Simulation summary

monoclinic TiPtSe₂Te₂ (No. 6) by GGA-PBE (remark: doubtful: it includes the strain energy of another functional's geometry) => ΔEf -0.56 eV/atom
orthorhombic SnGeO₂ (No. 74) by vdW-DF-C09 => ΔEf -1.33 eV/atom
Mg2CdPbO4 (P4mm) by rev-vdW-DF2 => ΔEf -1.71 eV/atom
orthorhombic ZrNbSi₄ (No. 38) by BLYP (remark: doubtful: it includes the strain energy of another functional's geometry) => ΔEf -0.22 eV/atom
trigonal TaWMo₂N₄ (No. 156) by PET-OMat-S (machine-learned potential) => ΔEf -0.58 eV/atom
orthorhombic Fe₄Co₃Pt (No. 65) by GGA-PBEsol (remark: doubtful: it includes the strain energy of another functional's geometry) => ΔEf -0.01 eV/atom
SnPtS2Se2 (Pm) by PBE+D3(BJ) => ΔEf -0.44 eV/atom
V3NbC4 (Cmmm) by GGA-PBEsol (remark: doubtful: it includes the strain energy of another functional's geometry) => ΔEf -0.52 eV/atom
orthorhombic Sr₂HfZrO₆ (No. 38) by GGA-PBE => ΔEf -3.33 eV/atom
Pb2InVO6 (Pmm2) by GGA-PBE (remark: doubtful: it includes the strain energy of another functional's geometry) => ΔEf -1.64 eV/atom
Al4B4N7As (Pmm2) by MACE-MPA-0 (machine-learned potential) (remark: doubtful: it includes the strain energy of another functional's geometry) => ΔEf -0.55 eV/atom
spinel CdAl2O4 (Fd-3m) by GGA-PBE => ΔEf -2.44 eV/atom [experiment: formation enthalpy = -1917 kJ/mol (298 K, Kubaschewski's thermochemical tables)]
monoclinic Sc₂In₂YAlN₆ (No. 8) by GGA-PBE => ΔEf -0.96 eV/atom
La2TiMnS6 (Fm-3m) by DFT-LDA (remark: doubtful: it includes the strain energy of another functional's geometry) => ΔEf -1.56 eV/atom
tetragonal Zr₃HfO₈ (No. 121) by GGA-PBEsol => ΔEf -3.55 eV/atom
GdScAlN3 (Imm2) by DFT-LDA => ΔEf -1.72 eV/atom